First-principles data

When nickel-site bismuth in magnesium nickel oxide (Mg3NiO4) in Pm-3m (1 of 8 replaced) is calculated with optPBE-vdW (remark: doubtful: the moment doesn't fit the electron count, so bands are partly filled on this k-mesh), the M_tot per cell is 1.227 μB and the largest atomic spin magnetic moment is 1.251 μB.

We ran DFT-PBEsol on a neutral Sc vacancy (13-fold site) in Sc4CSe3 in Cmmm (32-atom cell) and found that its average DOS within approximately ±0.4 eV of the Fermi level is 0.313 states/eV per atom.

We ran DFT-r2SCAN on a (110)-oriented B2 LaTl surface (t_film = 8.3 Å) and found that its average DOS within approximately ±0.2 eV of the Fermi level is 1.428 states/eV per atom.

When neutral antisite aluminum on the phosphorus sublattice (site 4 of 4) in In5AlP4As2 in Pm (supercell size: 24 atoms) is calculated with DFT-r2SCAN, the average outward relaxation of the first-neighbor shell around the defect is 0.116 angstrom and the maximum host-atom displacement Δr_max is 0.267 angstrom.

When lanthanum aluminum niobium oxide (LaAlNb2O8) in P2 is calculated with SCAN, the calculated E_g is 3.75 eV.

We ran PET-MAD-S 1.6 (machine-learned potential) on IrPt8 in I4/mmm and found that its C44 is 61.15 GPa, its Poisson's ratio ν_H in the Hill approximation is 0.395, its longitudinal sound speed in the polycrystalline material is 3.764 km/s, its shear sound speed (polycrystalline) is 1.567 km/s and its Debye temperature derived from elastic moduli is 212.8 K.

We ran DFT (LDA) on a (100)-oriented CsNaPo surface in P4/nmm (t_film = 8.0 Å) and found that its surface energy σ is 0.38 J/m².

We ran DFT-HSE06 on YTiO3 in R3c and found that its largest atomic spin magnetic moment is 0.736 μB and its formation energy referenced to the R-3c phases of Ti2O3 and Y2O3 is -30.73 meV atom⁻¹. Experimentally, YTiO3 (Pnma) has an ordered moment of 0.753 μB (for Ti, the component along the 7.6 Å axis, at 2 K, by neutron diffraction, on a powder).

When ordered HgSn0.5Si0.5As2 in I-4 is calculated with MACE-MPA-0+D3(BJ) (machine-learned potential), the heat of formation is 0.05 eV per atom.

When the (010) surface of Cd2Zn3Se2Te3 in Cm (8.6 Å film) is calculated with r2SCAN+D3(BJ) (remark: doubtful: it includes the strain energy of another functional's geometry), the surface energy σ is 0.44 J/m².

We ran DFT-r2SCAN on the (100) surface of TaWO4 in Pmn21 (8.3 Å film) and found that its surface energy σ is 1.42 J/m².

We ran DFT-PBEsol on aluminum-site germanium in strontium aluminum bismuth oxide (Sr2AlBiO6) in P21/c (1 of 4 replaced) and found that its substitutional energy is 2.98 eV.